According to DFT-PBEsol, FNSrZn (P4/nmm, no. 129) has an E_f of -1.61 eV per atom. According to DFT-PBEsol, the (100) surface of Ga3PAs2 (Imm2) (3.9 Å film) has an EA of 3.74 eV. Experimentally, MoS1.5Se0.5 (alloy, P63/mmc) has an optical gap of 1.79 eV (1 layer, photoluminescence). According to rSCAN, a substitutional P impurity at the S site (PS) (site 3 of 3) in ordered MoS1.5Se0.5 (Pmn2_1, no. 31) (doped with 8.33% phosphorus) has a theoretical largest eigenvalue gap in the neighborhood of the Fermi level of 0.494 eV and a theoretical HOMO-LUMO energy gap ΔEHL of 0.000 eV. According to DFT-r2SCAN, AgAu2Sn3 (P-6m2, no. 187) has an E_f of -0.07 eV per atom. According to DFT-r2SCAN, Ga substituting for Si in TiTaSi2 (P-6m2) (1 in 18) has a mean density of states in a window of roughly ±0.4 eV centred on EF of 0.461 states/eV per atom. According to MACE-MPA-0 (machine-learned potential), the (11-20) face of CdHg2S3 (P3m1, no. 156) (6.2 Å thin film) has a surface energy of 0.25 J m⁻². At the DFT-r2SCAN level, PdPtSi2 (P4mm, no. 99) shows a mean density of states in a window of roughly ±0.4 eV centred on EF of 0.206 states/eV per atom. According to DFT (LDA), the (110) face of ordered CdS0.5Se0.5 (P4/mmm, no. 123) (11.1 Å thin film) (remark: doubtful) has an E_vac − EF of 5.34 eV. According to PBE+D3(BJ), the (010) surface of AgCuS2 (P21/c) (7.2 Å film) has an E_vac − EF of 5.22 eV. At the revPBE level, the (001) face of FePtSi2 (P2_1, no. 4) (4.7 Å thin film) (remark: doubtful: it includes the strain energy of another functional's geometry) shows a surface energy of 0.82 J m⁻². According to DFT-PBEsol, the (110) surface of TaTiC2 (P4/mmm) (8.8 Å film) has a surface energy of 1.78 J m⁻². At the PBE+D3(BJ) level, a neutral Ga-on-Te antisite (next to 3 Ga) in InGa3Te2Se2 (P3m1) (32-atom cell) shows an average outward relaxation of the first-neighbor shell around the defect of 0.014 angstrom and a maximum displacement of a host atom from its unrelaxed position of 0.078 angstrom. In experiments on unstrained RbCl (NaCl type, Fm-3m), the band gap is 8.2 eV. At the PBE0@PBE level, RbCl (Cmmm) (under -1.2% of biaxial strain in the (110) plane) shows a theoretical largest eigenvalue gap in the neighborhood of the Fermi level of 7.271 eV and a theoretical HOMO-LUMO energy gap ΔEHL of 7.271 eV. According to LDA (VWN), the (11-20) face of MoRu (P-6m2, no. 187) (9.6 Å thin film) has a mean density of states in a window of roughly ±0.2 eV centred on EF of 1.029 states/eV per atom. According to PBE0@PBE, the (11-20) face of ordered InAs0.5P0.5 (P3m1, no. 156) (6.3 Å thin film) has a valence band maximum below the vacuum level of 6.06 eV. According to DFT-PBE, a neutral Sr vacancy in rock-salt SrO (Fm-3m) (32-atom cell, O-rich) has a defect formation enthalpy ΔHf of 1.76 eV.